orthorhombic PtFe2Mn (#25), +3% strain along the [010] axis, no transverse cell relaxation by DFT (LDA) -> DOS near EF (about ±0.2 eV) 0.877 states/eV per atom, spin polarization around the Fermi energy -20.99 %, highest spin moment of any atom 3.332 μB
rhombohedral Ge2BiSbSe5 (#160), biaxial ε∥ = -0.5%, (0001) plane by rev-vdW-DF2 -> E_strained − E_unstrained 0.452 meV atom⁻¹, average in-plane stress (σxx + σyy)/2 (tensile > 0) -0.426 GPa
WSe2, sheet, on the lattice of WS2 by HSE06@PBE -> computed band gap 2.0 eV
rhombohedral Sb2TeSe (#166) by DFT (r2SCAN) (remark: doubtful) -> average vF 10.96 10⁵ m/s
Zn3P2 (Pn-3m), at 4 GPa by DFT (PBE) -> computed band gap 0.0 eV [observed: Zn3P2 (tetragonal, P42/nmc) at ambient pressure: band gap 1.5 eV (direct)]
HfTi4N5 (R-3m) by DFT (PBE) -> formation energy from the elements -1.7 eV/atom
cubic perovskite MgCsF3, +2.4% biaxial strain parallel to (001), zero out-of-plane strain by DFT (PBEsol) -> static dielectric constant 9
Ge2Si3C3Sn2 (R3m) by MACE-MPA-0 (machine-learned potential) -> modulus of rigidity (Hill average) 37.05 GPa, Hill-averaged Young's modulus 99.49 GPa, elastic stiffness coefficient c11 150.8 GPa, elastic stiffness coefficient c12 83.08 GPa, elastic stiffness coefficient c13 71.11 GPa, elastic stiffness coefficient c33 200.4 GPa
Zn4Te2SSe (C2), Amm2 order by hybrid DFT (HSE06) -> computed band gap 1.9 eV
Hf2CN (R-3m), +1% uniaxial strain along [0001] by DFT (LDA) -> atomic volume 12 Å³ per atom
Ta2Mo2SeTe7 (Pm), +1.5% biaxial strain in the (001) plane by rVV10 -> DOS near EF (about ±0.4 eV) 0.494 states/eV per atom, E_strained − E_unstrained 4.668 meV atom⁻¹, average in-plane stress (σxx + σyy)/2 (tensile > 0) 1.920 GPa
face-centered cubic Rh by DFT (PBE) -> atomic volume 14 Å³ per atom [observed: volume 13.75 Å³/atom (diffraction)]
BiSbSe3, ultrathin sheet, uniaxial strain of +1% parallel to the shortest primitive vector by r2SCAN+D3(BJ) (remark: doubtful) -> IP 5.9 eV
Nb3S4Se2, ultrathin sheet by DFT (PBEsol) -> average nearest-neighbor distance ⟨dNN⟩ 2.479 Å, thickness between the outermost atoms 3.308 Å, unit cell dimension a 3.343 Å, cell length b 17.36 Å, average Nb-site bond length (6 nearest neighbors) 2.503 Å
TaW3S2Se6 (Pm), +0.75% uniaxial strain along [001] by PBE+D3(BJ) -> atomic volume 20 Å³ per atom
hexagonal WTiN2 (#187), at p = 2 GPa by DFT (PBE) -> DOS near EF (about ±0.2 eV) 0.459 states/eV per atom, average vF 2.478 10⁵ m/s